Within TASK, Al5Ga3N8 in C222 is found to have a median optical transition energy E_med of 10.70 eV.
RbTlP in C2/m was studied in DFT (PBEsol), where its volume equals 29.2 A^3/atom.
Within DFT (LDA), Ni3Ag2In in C2 (under 5 GPa) is found to have a density of electronic states g(E) within roughly 0.2 eV on either side of the Fermi level of 0.765 states/eV per atom.
Within DFT (r2SCAN), Mn3Co4Pd in P-4m2 (remark: doubtful: two programs disagree under PBEsol) is found to have a density of electronic states g(E) within roughly 0.2 eV on either side of the Fermi level of 0.416 states/eV per atom and a spin polarisation near the Fermi level of -43.35 %.
Measurements on ZnTe (F-43m) at ambient pressure find a volume of 28.22 Å³/atom (diffraction). Within SevenNet-l3i5 (machine-learned potential), zinc telluride in P6422 (under 2 GPa) is found to have a volume of 25.7 A^3/atom.
AgAuNiSn in P3m1 (under 2.5 GPa) was studied in DFT (r2SCAN), where its volume equals 17.1 A^3/atom.
Within DFT (r2SCAN), TiPdGeSi in Pmn21 is found to have a ΔH_f of -0.41 eV per atom.
Within MACE-MPA-0 (machine-learned potential), Ti2Co2In in P4/mbm is found to have a C44 of 47.19 GPa, a Poisson's ratio from the Hill-averaged bulk and shear moduli of 0.342, a longitudinal acoustic velocity (polycrystalline average) of 5.055 km s⁻¹, a polycrystalline transverse sound velocity of 2.476 km s⁻¹ and an elastic Debye temperature θ_D of 338.2 K.
In the lab, unstrained BaSi2 (orthorhombic BaSi2 type, Pnma) shows a band gap of 1.3 eV (300 K, indirect). BaSi2 in P4332 (-1.2% biaxial strain in the (001) plane) was studied in hybrid DFT (HSE06), where its calculated E_g equals 0.33 eV.
Hf10In6N in P-31m was studied in MS-B86bl, where its density of electronic states g(E) within roughly 0.4 eV on either side of the Fermi level equals 0.734 states/eV per atom.
Within DFT (PBEsol), UIrSb in F-43m is found to have a net spin moment of 0.67 μ_B/atom.
Within HSEsol, trifluoroiodomethane in Cmc21 (ε_biax = +0.75% in the (010) plane) is found to have a calculated E_g of 4.71 eV.
lead orthogermanate in Pnma was studied in SCAN (remark: doubtful), where its electron band mass equals 0.77 m_0.
Fe4CoSe8 in C2/m was studied in DFT (PBEsol), where its calculated E_g equals 0.00 eV.
Experimentally, C38H40Cl6N6O2S2 (P-1) has a = 8.365, b = 10.028, c = 14.09 Å (single crystal, 173 K, single-crystal X-ray diffraction, on the paper's own axes). Within rVV10, C38H40Cl6N6O2S2 in P-1 is found to have a lattice constant a of 8.149 angstrom, a unit-cell parameter c of 13.98 angstrom, a crystal density of 1.485 g/cm3, a nearest-neighbor distance averaged over all atoms of 1.205 angstrom, a distance from chlorine to the closest atom in its first coordination shell of 1.783 angstrom and a longest center-to-vertex distance in the Cl coordination polyhedron of 1.794 angstrom.
YGaF6 in Fm-3m was studied in AM05, where its Hill shear modulus equals 35.72 GPa, its Hill-averaged Young's modulus equals 94.49 GPa, its C11 equals 231.3 GPa, its C12 equals 17.65 GPa and its C44 equals 13.43 GPa.
Within DFT (r2SCAN), In3Al2N3Sb2 in Imm2 is found to have a ΔH_f of -0.12 eV per atom.
Within GW (G0W0@r2SCAN), KLaHfTiO6 in F-43m is found to have a calculated E_g of 4.03 eV.
Within DFT (LDA), carbonyl sulfide in R3m (under 2 GPa) is found to have a volume of 15.8 A^3/atom.
Within SevenNet-l3i5 (machine-learned potential), Rb5CuBiSb in R3m is found to have a volume of 43.3 A^3/atom.
Within hybrid DFT (HSE06), Au2HgGeTe2S2 in C2 is found to have a calculated minimum direct band gap of 0.517 eV.
Within r2SCAN+SOC, Heusler ScPt2Al is found to have a volume of 16.0 A^3/atom.
Mg2HgZnS4 in R3m was studied in PET-OMat-S (machine-learned potential), where its ΔH_f equals -0.93 eV per atom.
C4H5NO4Se in P-1 (same cell size and shape as C4H5NO4S) was studied in DFT (LDA) (remark: doubtful), where its hole effective mass m_h* harmonically averaged over directions equals 3.473 m_0.